DFT results

Calculations on the (010) ordered Hf0.5Zr0.5O2 surface in Cmmm, orthorhombic (6.9 Å thin film) with DFT-PBE yield an ionization potential of 7.45 eV.
With DFT-r2SCAN, we obtain for the (010) Co1 Fe3 Ni2 surface in C2/m, monoclinic (3.6 Å thin film) (remark: doubtful: it includes the strain energy of another functional's geometry) a surface energy of 2.48 J/m2.
With rVV10, we obtain for massicot (lead(II) oxide) a volume of 20.0 Å³/atom. Measurements on it find a volume of 19.22 Å³/atom (diffraction).
With DFT-PBE, we obtain for the (001) Li1 Na2 Ni3 O6 surface in P-1, triclinic (6.2 Å thin film) a largest spin moment on one atom of 0.731 μB.
Calculations on the (0001) D019 Ti3Sn surface (4.8 Å thin film) with DFT-PBE yield a calculated band gap of 0.00 eV.
With HSE06@PBE, we obtain for a neutral O vacancy (site 4 of 5) in In2GeSiO7 in Cm (33-atom cell) a calculated widest gap near the Fermi level of 3.252 eV and a calculated gap between filled and empty levels of 3.252 eV.
With optB86b-vdW, we obtain for an ultrathin sheet of indium monosulfide an ionization potential of 6.49 eV.
Calculations on hcp rhodium with optB88-vdW (remark: doubtful) yield a mean Fermi velocity of 3.859 10⁵ m/s.
Calculations on ordered HgAl1.5In0.5Te4 in C2, monoclinic with PBE+D3(BJ) yield a hole mass (harmonic mean over directions) of 0.215 m_e.
With PBE0@PBE, we obtain for an ultrathin sheet of orthorhombic germanium selenide (4-layer stack) an ionization potential of 5.14 eV. In the lab, GeSe (orthorhombic (GeS-type, Pnma)) shows an ionisation energy of 5.47 eV (photoemission).
With DFT-r2SCAN, we obtain for the (11-20) NiAs-type platinum monobismuthide surface in P63/mmc, hexagonal (4.4 Å thin film) (remark: doubtful) a density of states within about 0.2 eV of the Fermi level of 0.441 states/eV per atom.
With RPBE, we obtain for Co1 Fe4 in C2/m, monoclinic (remark: doubtful: it includes the strain energy of another functional's geometry) a formation energy of 0.26 eV/atom.
Calculations on the (11-20) surface of SiGe in P-6m2 (7.8 Å film, hydrogen-capped) with DFT-r2SCAN yield an electron affinity of 3.16 eV.
Calculations on the (001) rutile tin dioxide surface (6.4 Å thin film) with SCAN yield an electron affinity of 6.03 eV. Measurements on SnO2 (P42/mnm) find an electron affinity of 4.45 eV.
Calculations on the (100) Ag2 Pd1 surface in C2/m, monoclinic (8.5 Å thin film) with DFT-PBE yield a work function of 4.44 eV.
Calculations on Au1 Hf2 in I4/mmm, tetragonal with DFT-r2SCAN yield a density of states within about 0.2 eV of the Fermi level of 0.308 states/eV per atom and a mean Fermi velocity of 5.510 10⁵ m/s.
With DFT (LDA), we obtain for Al1 Bi1 Ga1 Sb1 in R3m, rhombohedral a calculated gap between filled and empty levels of 0.000 eV.
Calculations on V_Ta⁰ in perovskite potassium tantalate (pure-element reservoirs, 35-atom supercell) with BLYP (remark: doubtful: it includes the strain energy of another functional's geometry) yield a formation energy of 18.72 eV.
With DFT (LDA), we obtain for an ultrathin sheet of Mo1 Nb1 S4 a work function of 6.28 eV.
Calculations on an ultrathin sheet of antimony selenide in Pnma, orthorhombic (4-layer stack) with PET-OMat-S+D3(BJ) (machine-learned potential) yield a cleavage energy of 0.53 J/m2.
Calculations on the (010) Co1 Fe1 Ni1 surface in Imm2, orthorhombic (7.0 Å thin film) with DFT-PBEsol yield a surface energy of 2.79 J/m2.
Calculations on the (111) surface of L12 NbCo3 in Pm-3m (6.2 Å film) with DFT-PBE yield a density of states within about 0.2 eV of the Fermi level of 1.731 states/eV per atom.
Calculations on 211 MAX phase Nb2AlC with DFT-PBEsol yield a density of states within about 0.4 eV of the Fermi level of 0.362 states/eV per atom.
Calculations on Al1 In1 Se4 Zn1 in I-4, tetragonal with PET-OMat-S+D3(BJ) (machine-learned potential) yield a shear modulus (Hill average) of 22.17 GPa, a Young's modulus (Hill average) of 56.01 GPa, an elastic constant C11 of 58.69 GPa, an elastic constant C12 of 36.14 GPa, an elastic constant C13 of 28.35 GPa and an elastic constant C33 of 53.38 GPa.
With DFT-PBEsol, we obtain for Ta substituting for Mo in WMoO6 in P4/nmm (1 in 4) a calculated gap between filled and empty levels of 0.000 eV.
Calculations on a sheet of WTe2 with DFT-PBEsol yield an electron affinity of 3.57 eV.
Calculations on V_N⁰ (site 4 of 8) in ordered Sn1.5Ge0.5SiN4 in Pm, monoclinic (pure-element reservoirs, 28-atom supercell) with revPBE+D3(BJ) (remark: doubtful: it includes the strain energy of another functional's geometry) yield a formation energy of 1.32 eV.
With revPBE, we obtain for the (11-20) surface of GaAl2P3 in P3m1 (7.7 Å film) a calculated smallest direct gap of 1.552 eV.
With DFT-r2SCAN, we obtain for ordered GeSe0.5Te0.5 in Cm, monoclinic a formation energy of -0.09 eV/atom.
Calculations on ordered Al0.5Ga0.5P0.5As0.5 in Cm, monoclinic with DFT-PBE yield a formation energy of -0.46 eV/atom.
With DFT-r2SCAN, we obtain for the (111) surface of Cu2O in Pn-3m (4.9 Å film) an ionization potential of 5.25 eV. As measured, it has an ionisation energy of 5.78 eV ((111) face, 90 K, 6 eV laser photoemission).
Calculations on Fe1 Mn1 Ni1 Pd1 Pt4 in Amm2, orthorhombic with DFT-PBE yield a volume of 14.4 Å³/atom.